First-principles data

According to HSE12s, B2 InP (remark: doubtful: the k-mesh, or the interpolation on it, may be too coarse) has a DOS near E_F (about ±0.2 eV) of 0.541 states/eV per atom. According to LDA+SOC, monoclinic Au6 Mn1 Zn1 (C2/m) has a DOS near E_F (about ±0.2 eV) of 0.394 states/eV per atom, a maximum local spin moment of 3.753 Bohr magnetons and a maximum absolute local orbital moment of 0.018 Bohr magnetons. According to hybrid DFT (HSE06), rhombohedral La2 Mg1 Se6 Si1 (R-3) has a calculated band gap of 1.32 eV. At the SevenNet-0 (machine-learned potential) level, tetragonal In1 Mn1 Rh2 (P4/mmm) ((001) in-plane biaxial strain of +1%) shows a mean atomic volume of 15.6 Å^3/atom. At the DFT (r2SCAN) level, rhombohedral C2 Hf2 Ta1 (R-3m) (keeping the TaV₂C₂ lattice) shows a calculated band gap of 0.00 eV. According to PET-OMat-S (machine-learned potential), monoclinic Al7 Co2 Ni1 Ru4 (C2/m) has a lowest zone-center optical phonon frequency (negative if imaginary) of 131.5 cm⁻¹. According to r²SCAN+rVV10, orthorhombic C2 Pb1 Si1 (Pmm2) has a mass density of 6.867 g/cm^3, an avg. NN distance r_NN of 1.889 angstrom, an a-axis length of 2.671 angstrom, a cell length b of 3.138 angstrom, a lattice parameter c of 7.481 angstrom and a mean bond length between the Pb site and its 4 nearest neighbours of 2.596 angstrom. At the TASK level, tetragonal Hg1 Pb1 Se1 Te1 (P4mm) (remark: doubtful) shows a DOS near E_F (about ±0.2 eV) of 0.410 states/eV per atom. At the DFT (r2SCAN) level, Lu2Ge2O7 (P43212) shows a ΔH_f of -2.82 eV per atom. According to DFT (LDA), tetragonal Ir2 Sc3 Zn1 (P4/mmm) (keeping the Sc₃Co₂Zn lattice) has a DOS near E_F (about ±0.2 eV) of 0.390 states/eV per atom. According to MACE-MPA-0 (machine-learned potential), tetragonal Br4 Cs2 Mn1 (I4/mmm) (remark: not the ground state) has a mean atomic volume of 39.6 Å^3/atom. Measurements on Br4 Cs2 Mn1 (Pnma) find a volume of 38.27 Å³/atom (diffraction). At the hybrid DFT (HSE06) level, chalcopyrite CuAlS2 (I-42d) (+2.25% shear strain between [100] and [001]) (remark: doubtful: the result may have an error that comes from the set-up or the analysis) shows an electron band mass of 0.30 m_0. Experimentally, unstrained CuAlS2 (I-42d) has an electron mass of 0.12 m_e (single crystal, exciton reflectivity analysis). At the optB88-vdW level, trigonal Ge1 Se1 Te1 (P3m1) shows a DOS near E_F (about ±0.2 eV) of 0.594 states/eV per atom and an average Fermi velocity of 9.023 10⁵ m/s. According to PET-MAD-S 1.6 (machine-learned potential), rhombohedral Ca4 Pb2 Zn1 (R-3m) (remark: without LO-TO splitting) has a highest optical phonon frequency at Γ of 169 cm⁻¹. According to vdW-DF, orthorhombic Au2 Pd1 Ta1 (Pmmn) has a ΔH_f of -0.11 eV per atom. At the DFT (r2SCAN) level, Ti3Fe4Ga (P4/mmm) (+4.5% biaxial strain in the (001) plane, other dimensions held) shows a reflectance (589 nm) of 57.95 %, a refractive index at 589 nm of 4.900, an extinction coefficient at 589 nm of 3.436, a refractive index at 193 nm of 1.243 and an extinction coefficient at 193 nm of 2.114.